First-principles data

According to r2SCAN meta-GGA, LiIr (space group P-6m2) has a heat of formation of -0.26 eV per atom.

According to r2SCAN+U, NaTiSi2O6 (space group C2/c) has a heat of formation of -3.05 eV per atom.

At the r2SCAN meta-GGA level, tetragonal Mn2Co3NiSi2 (space group P-4m2) shows a heat of formation of -0.49 eV per atom.

According to r2SCAN+U, monoclinic Cr(BF4)F (space group C2) has a heat of formation of -2.92 eV per atom.

At the HSE06 hybrid DFT level, monoclinic HoTaO4 (space group C2/c) shows a calculated density of 9.39 g/cm3 and a signed distance to the hull of all other phases (positive above) of 6 meV atom⁻¹.

At the DFT (PBE) level, tetragonal CaNiGeH (space group P4/nmm) shows a volume of 15.5 Å3/atom. In experiments on it, the volume is 15.52 Å³/atom (diffraction).

At the r2SCAN meta-GGA level, anti-NiAs-type NbN shows an elastic shear modulus of 213 GPa and a modulus of elasticity in tension of 527 GPa. Experimentally, NbN (hexagonal epsilon-NbN, P63/mmc) has a shear modulus of 200.5 GPa (ceramic, 300 K, ultrasonic interferometry). Experimentally, NbN (hexagonal) has a Young's modulus of 480 GPa.

According to r2SCAN+U+V, triclinic FePdF5 (space group P-1) (element: Pd) has a mean Hubbard parameter U from r2SCAN linear-response calculations of 5.03 eV and an average intersite interaction V with the ligands from r2SCAN linear-response theory of 1.29 eV.

According to r2SCAN+rVV10, monoclinic Na2MnGeO4 (space group Pc) has a calculated density of 3.62 g/cm3, a signed distance to the hull of all other phases (positive above) of 12 meV atom⁻¹ and an E_coh per atom of 4.62 eV per atom.

According to r2SCAN+U, orthorhombic TlMnCl3 (space group Pnma) has a calculated density of 4.76 g/cm3 and a signed distance to the hull of all other phases (positive above) of -18 meV atom⁻¹. In experiments on TlMnCl3 (phase not stated), the density is 4.74 g/cm³ (297 K, immersion in n-dodecane).

According to r2SCAN meta-GGA, tetragonal LiCrH2 (space group P4/mmm) has a maximum atomic magnetic moment μ_max of 2.62 μB, a magnetization of 0.00 T, an unsigned degree of spin polarisation at EF of 0.0 % and an energy of the lowest non-ferromagnetic order relative to the ferromagnetic state of -243 meV per magnetic atom.

According to DFT (PBE), tetragonal Ru2IrO6 (space group P42/mnm) has a volume of 10.7 Å3/atom.

According to r2SCAN linear response, tetragonal RbFeBeAs2 (space group P42/mmc) has a linear-response magnon bandwidth W of 206 meV, a Curie-Weiss temperature from linear response of -1216 K and a spin-wave velocity (linear response) of 86.3 km s⁻¹.

According to r2SCAN meta-GGA, hexagonal Hf5Sn4 (space group P63/mcm) has a calculated density of 11.69 g/cm3, a signed distance to the hull of all other phases (positive above) of -31 meV atom⁻¹, an E_coh per atom of 5.42 eV per atom and a total DOS at the Fermi energy of 0.41 per eV per atom.

According to r2SCAN+D4, tetragonal LuCuSe2 (space group P-421m) has a calculated density of 7.56 g/cm3. As measured, LuCuSe2 (trigonal, P-3) has a density of 7.35 g/cm³ (X-ray).

At the r2SCAN meta-GGA level, monoclinic ordered CuSe1.5S0.5 (space group P21) shows a calculated energy gap of 0.00 eV.

According to r2SCAN+U, monoclinic LiNi3NbO6 (space group C2) has a net magnetic moment μ of 0.00 μ_B/atom.

According to r2SCAN meta-GGA, rhombohedral Li3W2N4 (space group R-3m) has a heat of formation of -0.77 eV per atom.

According to DFT (PBE), tetragonal CsRuSb (space group P4/nmm) has a heat of formation of -0.16 eV per atom.

At the HSE06 hybrid DFT level, orthorhombic NaF2 (space group Immm) shows a calculated minimum vertical gap between the valence and conduction bands of 3.64 eV.

According to r2SCAN meta-GGA, monoclinic IrAu4Zn5 (space group P2/m) has a net magnetic moment μ of 0.00 μ_B/atom.

According to r2SCAN+U, monoclinic CoV2O5F2 (space group C2/c) has a maximum atomic magnetic moment μ_max of 2.62 μB, a magnetization of 0.00 T and an energy of the lowest non-ferromagnetic order relative to the ferromagnetic state of -13 meV per magnetic atom.

According to r2SCAN meta-GGA, rhombohedral NaMgSCl7 (space group R3) has a net magnetic moment μ of 0.00 μ_B/atom.

According to r2SCAN meta-GGA, orthorhombic SrSc2ThO6 (space group Pmc21) has a volume of 13.2 Å3/atom.

According to r2SCAN meta-GGA, KAuO2 (space group Cmce) has a calculated energy gap of 2.03 eV.

According to r2SCAN+rVV10, rhombohedral Ta9C8O2 (space group R-3m) has a heat of formation of -0.99 eV per atom.

According to DFT (PBE), BaNi12B6 (space group R-3m) has a volume of 10.7 Å3/atom. Experimentally, BaNi12B6 (R-3m) has a volume of 10.65 Å³/atom (diffraction).

At the HSE06 hybrid DFT level, orthorhombic BiFeO3 (space group Pcca) shows a net magnetic moment μ of 0.00 μ_B/atom. Experiment gives BiFeO3 (perovskite) a saturation moment per atom of 0.01 μB (in a saturating field, 5 K, weak ferromagnetism of canted antiferromagnet, epitaxial film, SQUID magnetometry).

According to r2SCAN meta-GGA, triclinic Pd6As2Se11 (space group P1) has a calculated density of 5.60 g/cm3 and an E_coh per atom of 3.35 eV per atom.

At the r2SCAN meta-GGA level, orthorhombic NaReO4 (space group Cmcm) shows a net magnetic moment μ of 0.00 μ_B/atom.

According to r2SCAN+U, CdCo2O4 (space group Fd-3m) has a heat of formation of -1.25 eV per atom.

According to r2SCAN+rVV10, tetragonal BiBeI4 (space group P422) has a calculated density of 5.28 g/cm3, a signed distance to the hull of all other phases (positive above) of 65 meV atom⁻¹ and an E_coh per atom of 2.53 eV per atom.